MnFeCo (space group P3m1), under uniaxial strain of +0.8% in the [11-20] direction
functional: PBEsol
unit-cell parameter a: 2.421 Å
lattice parameter c: 5.943 Å
ρ: 9.296 g cm⁻³
mean NN distance: 2.402 Å
minimum distance from Fe to its nearest neighbors: 2.392 Å
distance from Fe to its farthest first-shell neighbor: 2.456 Å

Hf2TiNbN4 (space group Pmn21), ε_biax = +2% in the (001) plane
functional: PBE
unit-cell parameter a: 3.124 Å
unit-cell parameter b: 11.04 Å
lattice parameter c: 5.238 Å
ρ: 10.19 g cm⁻³
mean NN distance: 2.205 Å
minimum distance from Ti to its nearest neighbors: 2.187 Å

W2MoReS8 (space group P3m1), -0.8% biaxial strain in the (0001) plane
functional: PBE+D3(BJ)
unit-cell parameter a: 3.123 Å
lattice parameter c: 24.16 Å
ρ: 7.376 g cm⁻³
mean NN distance: 2.400 Å
minimum distance from Mo to its nearest neighbors: 2.394 Å
distance from Mo to its farthest first-shell neighbor: 2.396 Å

NbMo3S8 (space group Pmm2)
functional: r2SCAN+D3(BJ)
unit-cell parameter a: 3.215 Å
unit-cell parameter b: 12.16 Å
lattice parameter c: 5.570 Å
ρ: 4.858 g cm⁻³
mean NN distance: 2.410 Å
minimum distance from S to its nearest neighbors: 2.404 Å

AgTlCrO3 (space group Pnma)
functional: PBE+U
unit-cell parameter a: 11.23 Å
unit-cell parameter b: 3.124 Å
lattice parameter c: 9.755 Å

cubic perovskite barium titanate
functional: r2SCAN
unit-cell parameter a: 3.998 Å
ρ: 6.062 g cm⁻³
mean NN distance: 2.164 Å
measured: a = 4.031 Å (cubic), density 6.02 g/cm³ (cubic)

PbCdSeTe (space group P3m1)
functional: PBE
unit-cell parameter a: 4.741 Å
lattice parameter c: 7.962 Å
ρ: 5.637 g cm⁻³
mean NN distance: 2.809 Å

ordered Hf0.75Zr0.25N (space group C2/m)
functional: r2SCAN
unit-cell parameter a: 10.63 Å
unit-cell parameter b: 3.201 Å
lattice parameter c: 5.556 Å
ρ: 12.18 g cm⁻³
mean NN distance: 2.247 Å
β angle of the conventional unit cell: 100.1 degrees

TiSiN2O (space group Cc), ε_biax = +2.4% in the (001) plane
functional: PBEsol
unit-cell parameter a: 9.772 Å
unit-cell parameter b: 5.946 Å
lattice parameter c: 4.973 Å
ρ: 2.758 g cm⁻³
mean NN distance: 1.723 Å
minimum distance from Si to its nearest neighbors: 1.648 Å

InGaAl2O6 (space group R3), -0.8% biaxial strain in the (0001) plane
functional: PBE
unit-cell parameter a: 5.042 Å
lattice parameter c: 13.65 Å
ρ: 5.544 g cm⁻³
mean NN distance: 1.931 Å
minimum distance from In to its nearest neighbors: 2.088 Å
distance from In to its farthest first-shell neighbor: 2.283 Å

NaLiTi2O4 (space group C2/m), +1% biaxial strain in the (001) plane
functional: PBEsol
unit-cell parameter a: 10.71 Å
unit-cell parameter b: 2.950 Å
lattice parameter c: 5.052 Å
ρ: 3.994 g cm⁻³
mean NN distance: 2.084 Å
minimum distance from O to its nearest neighbors: 2.029 Å

Ni3Cu3Sn2 (space group R-3m), under 10 GPa
functional: PBE
unit-cell parameter a: 4.165 Å
lattice parameter c: 20.64 Å
ρ: 9.707 g cm⁻³
mean NN distance: 2.542 Å
minimum distance from Sn to its nearest neighbors: 2.537 Å
distance from Sn to its farthest first-shell neighbor: 2.984 Å

SrAl2TiO6 (space group Imm2), -3% biaxial strain in the (010) plane
functional: PBE
unit-cell parameter a: 5.272 Å
unit-cell parameter b: 7.760 Å
lattice parameter c: 4.995 Å
ρ: 4.639 g cm⁻³
mean NN distance: 1.898 Å
minimum distance from Sr to its nearest neighbors: 2.249 Å

CoNiRuSi6 (space group Imm2)
functional: PBEsol
unit-cell parameter a: 3.788 Å
unit-cell parameter b: 5.529 Å
lattice parameter c: 11.49 Å
ρ: 5.345 g cm⁻³
mean NN distance: 2.319 Å

berlinite (aluminum phosphate), under uniaxial strain of -1.5% in the [11-20] direction
functional: PBEsol
unit-cell parameter a: 4.979 Å
lattice parameter c: 11.04 Å
ρ: 2.585 g cm⁻³
mean NN distance: 1.569 Å
minimum distance from O to its nearest neighbors: 1.533 Å
distance from O to its farthest first-shell neighbor: 1.537 Å
measured: unstrained AlPO4 (P3121): a = 4.946, c = 10.953 Å (diffraction); unstrained AlPO4 (trigonal, P3121): density 2.566 g/cm³ (293 K)

monoclinic barium bismuthate (space group C2/m), under uniaxial strain of +0.5% in the [010] direction
functional: r2SCAN
unit-cell parameter a: 10.63 Å
unit-cell parameter b: 6.181 Å
lattice parameter c: 6.196 Å
ρ: 7.885 g cm⁻³
mean NN distance: 2.259 Å
minimum distance from Bi to its nearest neighbors: 2.128 Å
measured: BaBiO3 (monoclinic distorted perovskite, C2/m): a = 6.182, b = 6.136, c = 8.663 Å (ceramic, 300 K, X-ray powder diffraction, on the paper's own axes); unstrained BaBiO3 (orthorhombic): density 7.88 g/cm³

Ta3AlC2 MAX phase, ε_biax = +2.4% in the (0001) plane
functional: r2SCAN
unit-cell parameter a: 3.163 Å
lattice parameter c: 18.87 Å
ρ: 12.06 g cm⁻³
mean NN distance: 2.319 Å
minimum distance from Al to its nearest neighbors: 2.848 Å
distance from Al to its farthest first-shell neighbor: 3.163 Å
measured: unstrained Ta3AlC2 (P63/mmc): a = 3.1, c = 19.2 Å (293 K, diffraction), density 12.2 g/cm³ (theoretical density from lattice parameters)

Pt2PdNiSi4 (space group Pm), ε_biax = -2% in the (100) plane
functional: PBEsol
unit-cell parameter a: 5.559 Å
unit-cell parameter b: 3.453 Å
lattice parameter c: 5.754 Å
ρ: 10.04 g cm⁻³
mean NN distance: 2.357 Å
minimum distance from Si to its nearest neighbors: 2.322 Å

D022 TaNi3
functional: PBEsol
unit-cell parameter a: 3.589 Å
lattice parameter c: 7.395 Å
ρ: 12.45 g cm⁻³
mean NN distance: 2.538 Å
measured: a = 3.627, c = 7.455 Å (diffraction)

LiFeSnO4 (space group Imma)
functional: PBE+U
unit-cell parameter a: 6.054 Å
unit-cell parameter b: 6.300 Å
lattice parameter c: 8.728 Å

Au3CdSn (space group P3m1)
functional: PBEsol
unit-cell parameter a: 4.581 Å
lattice parameter c: 5.700 Å
ρ: 13.18 g cm⁻³
mean NN distance: 2.774 Å
minimum distance from Sn to its nearest neighbors: 2.761 Å
distance from Sn to its farthest first-shell neighbor: 3.308 Å

Ga2BP3 (space group Imm2), ε_biax = -3% in the (001) plane
functional: PBEsol
unit-cell parameter a: 3.481 Å
unit-cell parameter b: 10.53 Å
lattice parameter c: 5.312 Å
ρ: 4.150 g cm⁻³
mean NN distance: 2.080 Å
minimum distance from Ga to its nearest neighbors: 2.296 Å

ordered PbSe0.5Te0.5 (space group P4/mmm)
functional: PBE
unit-cell parameter a: 4.532 Å
lattice parameter c: 6.408 Å
ρ: 7.835 g cm⁻³
mean NN distance: 3.204 Å
minimum distance from Se to its nearest neighbors: 3.204 Å
distance from Se to its farthest first-shell neighbor: 3.205 Å

PtPdSi2 (space group Pmn21), under uniaxial strain of -3% in the [100] direction
functional: LDA
unit-cell parameter a: 3.421 Å
unit-cell parameter b: 5.597 Å
lattice parameter c: 6.031 Å
ρ: 10.29 g cm⁻³
mean NN distance: 2.422 Å
minimum distance from Pd to its nearest neighbors: 2.417 Å